YLuNb2O8 (Cm, #8); GGA-PBEsol; Hill shear modulus: 35.28 GPa; Hill-averaged Young's modulus: 98.16 GPa; Voigt-Reuss-Hill Poisson ratio ν_VRH: 0.391; longitudinal wave velocity of the polycrystalline aggregate: 6.059 km s⁻¹; transverse elastic wave velocity in the polycrystal: 2.562 km s⁻¹
ScInO2ClBr (Pmm2, #25); r2SCAN+D3(BJ); average volume per atom: 19.9 Å³ per atom
La2YCu3O6 (C2/m); DFT-LDA; highest Γ-point phonon frequency of the simulation cell: 681.8 cm^-1; LaCuO2–YCuO2 mixing energy (R-3m endmembers as reference): 9.388 meV per atom
Ra2ZnSO6 (Fm-3m); HISS; c11: -40.28 GPa; c12: 234.1 GPa; c44: 110.4 GPa
In2Ga3AsSb4 (R3m, #160); PBE0; theoretical minimum direct band gap: 0.761 eV
Cs2NbOCl5 (I4mm); r2SCAN meta-GGA; lowest Γ-point phonon frequency excluding acoustic modes (imaginary reported as negative): 19.91 cm^-1; ε∞ (isotropic average): 2.800; n∞ (orientational average): 1.673; birefringence (ne − no): -0.064
KSnS3 (P-1); GGA-PBEsol; average volume per atom: 27.2 Å³ per atom
RbReCl6 (R-3, #148), (10-10) biaxial strain, ε = +0.5%; r2SCAN meta-GGA (remark: without LO-TO splitting); top zone-centre optical mode: 372 cm^-1
SnSi2CGe2 (Imm2); GGA-PBEsol; formation energy from the elements: 0.36 eV atom⁻¹
ruthenium, +3% uniaxial deformation along [0001], cell otherwise fixed; HSE06 hybrid DFT; theoretical band-gap energy: 0.00 eV; vs measured: unstrained Ru (hexagonal, P63/mmc): band gap 0 eV (a metal, no gap)
Mg2SnGeP4 (I-4, #82); rMS-RPBEl; formation energy from the elements: -0.33 eV atom⁻¹
strontium orthosilicate (Fddd, #70); r2SCAN meta-GGA; lowest Γ-point phonon frequency excluding acoustic modes (imaginary reported as negative): 66.25 cm^-1; ε∞ (isotropic average): 2.907; n∞ (orientational average): 1.705; vs measured: Sr2SiO4 (phase not stated): refractive index 1.722 (at 656.3 nm, least principal value)
ordered Ge0.125Si0.875 (Cm, #8), -2.4% biaxial (001) strain at constant perpendicular cell length; r2SCAN meta-GGA (remark: without LO-TO splitting); top zone-centre optical mode: 538 cm^-1
AlBN2 (R3m), +1.5% uniaxial strain along [0001]; HSE06 hybrid DFT; theoretical minimum direct band gap: 5.134 eV
CsKRbIrH6 (F-43m, #216); r2SCAN meta-GGA (remark: doubtful: the cell and its end members may not have kept one structure); Cs2RbIrH6–K2RbIrH6 mixing energy (Fm-3m endmembers as reference): 8.732 meV per atom
Sc4HfTiIn6 (I4/mmm, #139), (001) biaxial strain, ε = +2.25%; HSE06 hybrid DFT; magnetic moment per atom: 0.06 μB/atom
CsNaAuBi (Ama2); GGA-PBEsol; Hill shear modulus: 6.03 GPa; Hill-averaged Young's modulus: 15.64 GPa; Voigt-Reuss-Hill Poisson ratio ν_VRH: 0.297; longitudinal wave velocity of the polycrystalline aggregate: 1.821 km s⁻¹; transverse elastic wave velocity in the polycrystal: 0.979 km s⁻¹
Al3AsSb2 (P-3m1, #164); GGA-PBEsol; D(E) averaged from about 0.2 eV below to about 0.2 eV above EF: 0.399 states/eV per atom; Hill shear modulus: 27.54 GPa; Hill-averaged Young's modulus: 73.44 GPa; c11: 108.8 GPa; c12: 50.57 GPa; c13: 57.99 GPa
NbRh2Al3 (P4/mmm, #123), (001) biaxial strain, ε = -1%; HSE06 hybrid DFT; D(E) averaged from about 0.2 eV below to about 0.2 eV above EF: 0.319 states/eV per atom; strain energy: 2.647 meV per atom; average in-plane stress (tensile positive): -2.830 GPa
LaY2NC2 (P-3m1, #164); r2SCAN meta-GGA; average volume per atom: 17.1 Å³ per atom
zinc-blende beryllium selenide, (001) biaxial strain, ε = +0.5%; r2SCAN meta-GGA; ε∞ (isotropic average): 5.563; n∞ (orientational average): 2.359; birefringence (ne − no): -0.007; vs measured: unstrained BeSe (F-43m): electronic permittivity 6.1
NiAu3Al8 (Pm-3m); r2SCAN meta-GGA; lowest Γ-point phonon frequency excluding acoustic modes (imaginary reported as negative): 97.47 cm^-1
Mg2SiTe2Se2 (Fmm2, #42); AM05; harmonic average of the effective mass of holes over crystal directions: 0.805 mₑ
NaLi2AcP2 (P-3m1, #164), (0001) biaxial strain, ε = -4.5%; r2SCAN meta-GGA; average volume per atom: 19.0 Å³ per atom